First-principles data

According to DFT (r2SCAN), Cu2MnInS4 [I-42m, No. 121] has a lattice vibrational free energy at 50 K of 36 meV atom⁻¹, a lattice vibrational free energy at 100 K of 32 meV atom⁻¹, a lattice vibrational free energy at 200 K of 14 meV atom⁻¹, a lattice vibrational free energy at 298 K of -14 meV atom⁻¹, a lattice vibrational free energy at 600 K of -142 meV atom⁻¹ and a lattice vibrational free energy at 1000 K of -371 meV atom⁻¹. According to DFT (r2SCAN), O$_5$Se$_2$Y$_2$Zr$_2$ [I4/mmm, No. 139] has a low-frequency dielectric constant of 17.4. At the DFT (r2SCAN) level, AlS$_6$Y$_3$ [Cmc2$_1$, No. 36] (remark: signs depend on the cell's orientation) shows a NLO coefficient d33 of -7.01 pm/V, a NLO coefficient d31 of 4.21 pm/V and a NLO coefficient d32 of 3.99 pm/V. At the HSE06+SOC level, chalcopyrite Ga$_{0.5}$Al$_{0.5}$As shows an undoped Seebeck coefficient at 900 K of -257 uV/K. At the r2SCAN+SOC level, ordered In$_{0.5}$Al$_{0.5}$Se [C2/c, No. 15] (remark: The undoped crystal's own electrons and holes change the coefficient by 10 μV/K or more up to 10¹⁸ per cm³ at 600 K and up to 10¹⁹ at 900 K, and the second set's often at heavier doping and lower temperature too. Those values, of which some even have their sign reversed, hang on the gap, and on giving electrons and holes the same relaxation time. r2SCAN usually makes a gap too narrow. HSE06 gives these bands a gap of 0.56 eV) shows an intrinsic conductivity per unit relaxation time (σ/τ) along the best-conducting principal axis at T = 300 K of 0.0017 ×10¹⁸ per Ω m s, an intrinsic conductivity per unit relaxation time (σ/τ) along the best-conducting principal axis at T = 600 K of 0.17 ×10¹⁸ per Ω m s, an intrinsic conductivity per unit relaxation time (σ/τ) along the best-conducting principal axis at T = 900 K of 1.0 ×10¹⁸ per Ω m s, an intrinsic conductivity per relaxation time σ/τ at 300 K along the second most conductive axis of 0.00092 ×10¹⁸ per Ω m s, an intrinsic conductivity per relaxation time σ/τ at 600 K along the second most conductive axis of 0.088 ×10¹⁸ per Ω m s and an intrinsic conductivity per relaxation time σ/τ at 900 K along the second most conductive axis of 0.51 ×10¹⁸ per Ω m s. At the DFT (r2SCAN) level, calcium pyroantimonate [Imma, No. 74] shows a max. polar LO freq. of 809 1/cm. According to r2SCAN+SOC, BeCu$_2$Se$_4$Si [I$\bar{4}$2m, No. 121] (remark: The undoped crystal's own electrons and holes change the coefficient by 10 μV/K or more up to 10¹⁸ per cm³ at 900 K, and the second set's often at heavier doping and lower temperature too. Those values hang on the gap, and on giving electrons and holes the same relaxation time. r2SCAN usually makes a gap too narrow. HSE06 gives these bands a gap of 1.63 eV) has an undoped electrical conductivity over relaxation time at 600 K of 0.00058 ×10¹⁸ per Ω m s and an undoped electrical conductivity over relaxation time at 900 K of 0.026 ×10¹⁸ per Ω m s. According to DFT (r2SCAN), AlB2-type niobium diboride [P6/mmm, No. 191] (at 600 kelvin) (remark: metallic, and in good metals electrons carry most of the heat; by r2SCAN, their part is 74 W/(m K) at 300 K; the lattice part leaves out scattering by electrons, so may be too high) has a lattice contribution to the thermal conductivity parallel to a of 33 W m-1 K-1, a lattice thermal conductivity along the b axis of 33 W m-1 K-1 and a c-axis lattice thermal conductivity of 21 W m-1 K-1. At the r2SCAN+U level, Ni2SiO4 [Fd-3m] (at 600 K) shows a phonon frequency below which 50% of the heat is carried of 96 1/cm and a phonon frequency below which 90% of the heat is carried of 225 1/cm. At the r2SCAN+SOC level, hole-type charge carriers in AlHf$_2$Pt$_2$Sb [I$\bar{4}$2d, No. 122] (remark: The undoped crystal's own electrons and holes change the coefficient by 10 μV/K or more up to 10¹⁸ per cm³ at 900 K, and the second set's often at heavier doping and lower temperature too. Those values hang on the gap, and on giving electrons and holes the same relaxation time. HSE06 gives these bands a gap of 1.24 eV) shows a (PF/τ)_max (300 K) of 9.5 ×10¹⁰ W/(m K² s), a (PF/τ)_max (600 K) of 21 ×10¹⁰ W/(m K² s) and a (PF/τ)_max (900 K) of 27 ×10¹⁰ W/(m K² s). At the r2SCAN+U and HSE06 level, vanadium monoxide [Pmmn, No. 59] shows a max. polar LO freq. of 636 1/cm. According to HSE06+SOC, valence-band holes in Ca3AsBr3 [Pm-3m, No. 221] has a (PF/τ)_max (300 K) of 5.1 ×10¹⁰ W/(m K² s), a (PF/τ)_max (600 K) of 17 ×10¹⁰ W/(m K² s) and a (PF/τ)_max (900 K) of 33 ×10¹⁰ W/(m K² s). At the r2SCAN+U+rVV10 level, vanadium tetrafluoride [P2$_1$/c, No. 14] shows a V a-axis RMS displacement at 298 K of 0.103 Å, an rms displacement u$_{rms}$ of V along [010] at T = 298 K of 0.087 Å, an rms vibrational amplitude of vanadium in the c direction at 298 K of 0.079 Å, a F a-axis RMS displacement at 298 K of 0.131 Å, an rms displacement u$_{rms}$ of F along [010] at T = 298 K of 0.132 Å and an rms vibrational amplitude of fluorine in the c direction at 298 K of 0.128 Å. At the r2SCAN+SOC level, electron carriers in strontium nitride bromide [R$\bar{3}$m, No. 166] shows a S (900 K, doping 1e+18 cm⁻³) of -677 uV/K, a S (900 K, doping 1e+19 cm⁻³) of -479 uV/K, a S (900 K, doping 1e+20 cm⁻³) of -284 uV/K and a S (900 K, doping 1e+21 cm⁻³) of -116 uV/K. According to hybrid DFT (HSE06), MgCoCr4O8 [F-43m] has an ε$_{inf}$ of 4.32, a refractive index n of 2.08, a double refraction of 0.000, a R (below E$_g$) of 0.123 and an α$_e$ of 18.2 Å³ per formula unit. Measurements on GeO2 (P42/mnm) find a static permittivity of 14.5 (single crystal, in the basal plane, infrared reflectance). At the DFT (r2SCAN) level, germanium dioxide [I$\bar{4}$m2, No. 119] shows a low-frequency dielectric constant of 4.7. According to DFT (r2SCAN), La$_3$N$_6$Nb$_2$ [I4/mmm, No. 139] has a lattice vibrational free energy at 50 K of 56 meV atom⁻¹, a lattice vibrational free energy at 100 K of 54 meV atom⁻¹, a lattice vibrational free energy at 200 K of 41 meV atom⁻¹, a lattice vibrational free energy at 298 K of 20 meV atom⁻¹, a lattice vibrational free energy at 600 K of -82 meV atom⁻¹ and a lattice vibrational free energy at 1000 K of -274 meV atom⁻¹. At the HSE06+SOC level, holes in LiBiO2 [Ibam] shows a S (300 K, doping 1e+18 cm⁻³) of 607 uV/K, a S (300 K, doping 1e+19 cm⁻³) of 409 uV/K, a S (300 K, doping 1e+20 cm⁻³) of 211 uV/K and a S (300 K, doping 1e+21 cm⁻³) of 37 uV/K. At the DFT (r2SCAN) level, Bi$_2$Ca$_4$O$_9$ [P$\bar{3}$c1, No. 165] shows a specific heat at constant volume at 298 K of 0.420 J/g·K. According to r2SCAN+SOC, perovskite BaZrS3 [Pnma] (remark: The undoped crystal's own electrons and holes change the coefficient by 10 μV/K or more up to 10¹⁸ per cm³ at 900 K, and the second set's often at heavier doping and lower temperature too. Those values hang on the gap, and on giving electrons and holes the same relaxation time. r2SCAN usually makes a gap too narrow. HSE06 gives these bands a gap of 1.75 eV) has an intrinsic carrier concentration n$_i$ at T = 900 K of 8e+16 per cm³. At the HSE06+SOC level, electron carriers in AlH$_6$La [R$\bar{3}$m, No. 166] shows a S (900 K, doping 1e+18 cm⁻³) of -678 uV/K, a S (900 K, doping 1e+19 cm⁻³) of -481 uV/K, a S (900 K, doping 1e+20 cm⁻³) of -292 uV/K and a S (900 K, doping 1e+21 cm⁻³) of -139 uV/K. At the r2SCAN+SOC level, GeIn$_4$Sb$_2$Te [I$\bar{4}$2m, No. 121] (remark: The undoped crystal's own electrons and holes change the coefficient by 10 μV/K or more up to 10¹⁹ per cm³ at 300 K, up to 10¹⁹ at 600 K and up to 10¹⁹ at 900 K, and the second set's often at heavier doping and lower temperature too. Those values, of which some even have their sign reversed, hang on the gap, and on giving electrons and holes the same relaxation time. r2SCAN usually makes a gap too narrow. HSE06 gives these bands a gap of 0.22 eV) shows an undoped Seebeck coefficient at 300 K of -76 uV/K, an undoped Seebeck coefficient at 600 K of -69 uV/K and an undoped Seebeck coefficient at 900 K of -71 uV/K. According to r2SCAN+SOC, hole-type charge carriers in lithium platinate [C2/m, No. 12] (remark: The holes are so heavy that they may hop rather than move in bands, which the calculation assumes) has a S (600 K, doping 1e+18 cm⁻³) of 841 uV/K, a S (600 K, doping 1e+19 cm⁻³) of 642 uV/K, a S (600 K, doping 1e+20 cm⁻³) of 444 uV/K and a S (600 K, doping 1e+21 cm⁻³) of 244 uV/K. At the r2SCAN+rVV10 level, MgCdZn2Se4 [I-42m] (at 300 K) shows a phonon thermal conductivity (κ$_{ph}$) of 7.0 W m-1 K-1, a lattice thermal conductivity without isotope scattering of 7.3 W m-1 K-1, a lattice contribution to the thermal conductivity with 100 nm grains of 3.5 W m-1 K-1, a thermal diffusivity of the lattice of 4.4 mm²/s, a volumetric heat capacity at constant volume of 1.58 MJ/(m³ K) and an anharmonic phonon linewidth as a percentage of phonon frequency (weighted by heat capacity) of 1.1.